DFT results

Crystal & Symmetry & System & Functional & Remark & Result & lab value \\
\hline
Ni & Im-3m & - & DFT-PBE & - & density 8.888 g/cm³; mean distance to the nearest neighbour 2.424 Å; lattice constant a 2.799 Å; shortest distance from Ni to another atom 2.424 Å & Ni (Im-3m): a = 2.82 Å (film, 3.5 nm, grazing-angle XRD); Ni (α): density = 8.9 g/cm³ (293 K) \\
CoVO4 & Cmmm & biaxial ε_∥ = -1%, (100) plane & MACE-MPA-0 (machine-learned potential) & - & energy relative to the unstrained cell 1.826 meV/atom; mean in-plane stress, positive in tension -2.841 GPa & - \\
Pb2ZnSeTe2 & P3m1 & at 1.5 GPa & DFT-r2SCAN & - & lattice constant a 4.300 Å; lattice constant c 10.96 Å; density 7.699 g/cm³; mean distance to the nearest neighbour 2.889 Å; shortest distance from Pb to its first shell of neighbours 2.920 Å; longest distance from Pb to its first shell of neighbours 3.454 Å & - \\
Ba2ZrSnO6 & Fm-3m & - & DFT-PBEsol & - & static permittivity 28.1 & - \\
HgZnTe2 & R3m & - & MACE-MPA-0 (machine-learned potential) & - & lowest optical phonon at the zone centre (negative if imaginary) 30.64 cm⁻¹ & - \\
B20 RuGe & P213 & at 2 GPa & DFT-r2SCAN & - & melting point 1664 K & RuGe (P213) at ambient pressure: melting point = 1778 K (differential thermal analysis) \\
Ru8Fe4B & Fd-3m & - & DFT-PBE & - & lattice constant a 10.99 Å & - \\
InGaSbBi & R3m & - & DFT-PBE & - & density of states within about 0.4 eV of the Fermi level 0.117 states/eV per atom & - \\
Fe & Fd-3m & - & DFT-PBE & - & spin polarisation near the Fermi level -31.12 %; largest spin moment on one atom 2.931 μB & Fe (γ, Fm-3m): ordered moment = 0.7 μB (for Fe, neutron diffraction) \\
PbSc2TiO6 & R32 & - & DFT-PBE & - & theoretical smallest direct gap 1.967 eV & - \\
Ga2AsP & P3m1 & - & DFT-PBEsol & - & hole mass (harmonic mean over directions) 0.154 m_e & - \\
W2Se3Te & - & 2D sheet, in-plane strain: -2%, biaxial & LDA+SOC & doubtful & ionization energy 5.17 eV & - \\
γ-InSe & - & uniaxial strain ∥ [11-20]: -1% & PBE+D3(BJ) & - & energy relative to the unstrained cell 0.502 meV/atom; uniaxial stress, positive in tension -0.546 GPa & - \\
Zn3S2Te & I-4m2 & biaxial ε_∥ = -1.5%, (001) plane & SevenNet-0 (machine-learned potential) & without LO-TO splitting & top optical phonon 277 cm-1 & - \\
HfSiC2 & P6_3mc & - & DFT-PBE & - & hole mass (harmonic mean over directions) 1.112 m_e & - \\
Mo2WS9 & P-3m1 & - & DFT-r2SCAN & - & volume 25.4 Å³/atom & - \\
InGa3Te4 & P3m1 & - & PET-MAD-S 1.6+D3(BJ) (machine-learned potential) & - & lowest optical phonon at the zone centre (negative if imaginary) 19.26 cm⁻¹ & - \\
L12 NbRu3 & - & under 7.5 GPa pressure & DFT-PBEsol & - & volume 13.9 Å³/atom & - \\
Ru2Co & C2/c & - & optB88-vdW & - & energy of formation 0.06 eV/atom & - \\
ZrHf3S4Se4 & P3m1 & - & rev-vdW-DF2 & - & energy of formation -1.53 eV/atom & - \\
ferruccite (NaBF4) & Cmcm & sheared by +2.4% between the [010] and [001] axes & DFT-PBEsol & - & mean distance to the nearest neighbour 1.557 Å; shortest distance from B to its first shell of neighbours 1.404 Å; longest distance from B to its first shell of neighbours 1.409 Å & - \\
SnSiO4 & C2 & +1.2% biaxial strain in the (010) plane & PBE+D3(BJ) & - & mean electron mass 0.63 m_e & - \\
rutile TiO2 & P4_2/mnm & under 6 GPa pressure & GFN1-xTB (tight binding) & - & volume 8.9 Å³/atom & TiO2 (P42/mnm) at ambient pressure: volume = 10.39 Å³/atom (300 K, diffraction) \\
Hf3Mn & P4/mmm & - & DFT-PBE & - & volume 19.0 Å³/atom & - \\